Crystal & Symmetry & Method & Calculated band gap [eV] & experimental value \\
\hline
magnesium manganese tungsten oxide (MgMn2WO6) & P21/c & r2SCAN+U & 2.58 & - \\
MgAu2Sn intermetallic & Cmcm & hybrid DFT (HSE06) & 0.00 & - \\
thallium copper titanium selenide (TlCuTiSe3) & P21/m & hybrid DFT (HSE06) & 0.85 & - \\
3R-molybdenum diselenide & - & GW (G₀W₀@r2SCAN) & 1.27 & MoSe2 (R3m): optical gap 1.54 eV (nanostructure, 1 layer, photoluminescence) \\